Simulation summary

With PBEsol, we obtain for Ti4Pt4Sn3Si (space group #25) (in the unit cell of Ti4Pt4Ge3Si) a calculated smallest direct gap of 0.919 eV. With TPSSh, we obtain for Cs2NaInI4 (space group P2/m) a calculated smallest direct gap of 3.619 eV. Calculations on ordered Sc0.5In0.5N (space group #47) with r2SCANh yield a calculated smallest direct gap of 2.400 eV. Calculations on CsRb2Bi (space group Fm-3m) with HSE12s yield a calculated smallest direct gap of 0.818 eV. With HSE06, we obtain for stannite-type Cu2ZnSnSe4 (+2% biaxial strain in (110), no Poisson relaxation) a calculated smallest direct gap of 0.491 eV. In experiments on unstrained Cu2ZnSnSe4 (I-4), the band gap is 1.0 eV (direct). Calculations on AgCd2InS4 (space group #121) with r2SCAN+rVV10 yield a calculated smallest direct gap of 1.083 eV. Calculations on Cs2MgI2Cl2 (space group #139) (under uniaxial strain of -2.25% in the [100] direction, other dimensions fixed) with HISS yield a calculated smallest direct gap of 5.056 eV, an energy relative to the unstrained cell of 1.863 meV/atom and a uniaxial stress, positive in tension of -0.741 GPa. With CAM-B3LYP, we obtain for F (space group #176) a calculated smallest direct gap of 10.33 eV. Calculations on WO3 (space group P-421m) (-0.75% biaxial strain in the (001) plane) with B3LYP yield a calculated smallest direct gap of 2.711 eV. As measured, unstrained WO3 (P21/c) has a smallest direct gap of 3.5 eV (direct optical gap, photoelectrochemical). With B3PW91, we obtain for B5N2P2As (space group #119) a calculated smallest direct gap of 1.594 eV. Calculations on BaSrCdF6 (space group #44) with GW (G0W0 from r2SCAN) yield a calculated smallest direct gap of 8.069 eV. Calculations on YIn2ScN4 (space group #6) (in the unit cell of YIn2GaN4) with r2SCAN yield a calculated smallest direct gap of 1.617 eV. With HISS, we obtain for La3CuSnSe7 (space group P63) (+2.4% biaxial strain in the (0001) plane, other dimensions held) a calculated smallest direct gap of 2.749 eV. Calculations on Li2AlInSe4 (space group #82) with HISS yield a calculated smallest direct gap of 3.711 eV, a hole mass (harmonic mean over directions) of 0.639 m_e, a shear modulus (Hill average) of 18.39 GPa, a Young's modulus (Hill average) of 47.70 GPa, an elastic constant C11 of 53.92 GPa and an elastic constant C12 of 26.58 GPa. With HISS, we obtain for Pb2Cd2S3Te (space group #6) (uniaxial strain ε = +1.5% along [010]) a calculated smallest direct gap of 2.390 eV, an energy relative to the unstrained cell of 0.811 meV/atom and a uniaxial stress, positive in tension of 0.566 GPa. Calculations on AlSi2HS (space group P3m1) with PBE0 yield a calculated smallest direct gap of 2.909 eV. Calculations on wurtzite Si0.5Ge0.5 (space group #186) (under 1 GPa pressure) with r2SCANh yield a calculated smallest direct gap of 1.312 eV. Calculations on ordered Ge0.125Si0.875 (space group #115) (uniaxial strain ε = -4.5% along [001]) with HSE06 yield a calculated smallest direct gap of 0.624 eV. Calculations on Hf3S5Se (space group #8) with B1WC yield a calculated smallest direct gap of 1.839 eV. Experimentally, Hf3S5Se (alloy, P-3m1) has a band gap of 1.73 eV (300 K, optical absorption edge). Calculations on 10H-SiC (space group #156) (+0.5% (10-10) biaxial strain) with LAK yield a calculated smallest direct gap of 4.003 eV. In the lab, unstrained SiC (cubic, F-43m) shows a smallest direct gap of 6.0 eV (300 K). Calculations on KLa2NbO6 (space group C2/m) (+1% biaxial strain in the (001) plane) with BLYP yield a calculated smallest direct gap of 3.966 eV. Calculations on Sn3S2Se4 (space group #164) (+4.5% (0001) biaxial strain) with HSE06+D3 yield a calculated smallest direct gap of 1.212 eV, an energy relative to the unstrained cell of 40.68 meV/atom and a mean in-plane stress, positive in tension of 5.268 GPa. With r2SCAN+D3(BJ), we obtain for In3Ga5Se5S3 (space group #156) a calculated smallest direct gap of 1.267 eV. With mTASK, we obtain for ZrSnO4 (space group P21/c) a calculated smallest direct gap of 4.505 eV. Calculations on tetragonal BaTiO3 (space group P4mm) (-1.6% biaxial strain in the (110) plane) with HSE06 yield a calculated smallest direct gap of 3.557 eV. Experiment gives unstrained BaTiO3 (tetragonal, P4mm) a smallest direct gap of 3.13 eV (single crystal, 298 K, from k^2 extrapolation, optical absorption edge). Calculations on TeSeO6 (space group #148) (uniaxial strain ε = +1.2% along [0001]) with r2SCAN yield a calculated smallest direct gap of 1.544 eV. With optB88-vdW, we obtain for Li2PtH6 (space group #225) a calculated smallest direct gap of 4.487 eV. With HSE06, we obtain for ordered CdS0.2Se0.8 (space group #119) a calculated smallest direct gap of 1.585 eV. With HSE06, we obtain for Mg5ZnO6 (space group #187) a calculated smallest direct gap of 4.622 eV. With PBEsol, we obtain for KNa2POS3 (space group #8) a calculated smallest direct gap of 3.081 eV. With GW (G0W0 from r2SCAN), we obtain for Sr2ZnO3 (space group #71) a calculated smallest direct gap of 4.040 eV. Calculations on pyrite-type GeN2 (under 5 GPa pressure) with TASK yield a calculated smallest direct gap of 4.068 eV.